DFT results

Formula & Space group & Functional & Volume per atom [Å³ per atom] & measured \\
\hline
CaFeF₅ (calcium iron fluoride) & C2/c, no. 15 & r2SCAN+U & 14.5 & CaFeF5 (P21/c): volume = 14.11 Å³/atom (diffraction) \\
Y₂Co₃NiAs₄ (yttrium cobalt nickel arsenide) & P4̄m2, no. 115 & DFT-r2SCAN & 15.6 & - \\
Nb₆Co₇ mu phase & - & DFT-r2SCAN & 13.9 & - \\
AgZnNi₂F₈ (silver zinc nickel fluoride) & C2/m, no. 12 & r2SCAN+U & 12.1 & - \\